{"compound": "monoclinic AuAlV2O7", "space_group": "#5", "system": "Zr at the vanadium position (Zr_{V}), 1 out of 6", "method": "PBEsol", "lattice constant a [angstrom]": 7.078, "unit cell dimension b [angstrom]": 7.979, "lattice parameter c [angstrom]": 4.960, "avg. dopant–NN distance (4 neighbors) [angstrom]": 2.000, "change in cell volume per atom [%]": 2.536}
{"compound": "rhombohedral yttrium oxide (Y2O3)", "space_group": "#167", "system": "Hg at the Y position (Hg_{Y}), 1 out of 12", "method": "PBE", "lattice constant a [angstrom]": 5.813, "lattice parameter c [angstrom]": 15.24, "avg. dopant–NN distance (6 neighbors) [angstrom]": 2.409, "change in cell volume per atom [%]": 0.656}
{"compound": "tetragonal CdInGaSe4", "space_group": "#82", "system": "Pb at the Ga position (Pb_{Ga}), 1 out of 5", "method": "PBE", "lattice constant a [angstrom]": 5.907, "lattice parameter c [angstrom]": 11.71, "avg. dopant–NN distance (4 neighbors) [angstrom]": 2.825, "change in cell volume per atom [%]": 2.856}
{"compound": "hexagonal KAu5", "space_group": "#191", "method": "PBE", "lattice constant a [angstrom]": 5.814, "lattice parameter c [angstrom]": 4.521, "expt.": "a = 5.663, c = 4.483 Å (diffraction)"}